DFT results

crystal	symmetry	case	experiment	method	calculated lowest direct bandgap [eV]
PbBr$_2$ (lead bromide)	P6$_3$mc	nanosheet, 2L	bulk PbBr2 (Pnma): optical gap 3.93 eV (8 K, two-photon excitation spectroscopy)	GLLB-SC	4.878
ferroelectric LiTaO3	R3c	(11-20) surface, 7.7 Å film	bulk LiTaO3 (R3c): smallest direct gap 4.9 eV (298 K)	rVV10	3.110
Al$_2$GaIn$_2$P$_5$	R3m	-	-	LAK	1.996
LiCsTeO$_4$	I$\bar{4}$	(100) surface plane, 12.1 Å thick	-	HSE06@PBE	4.531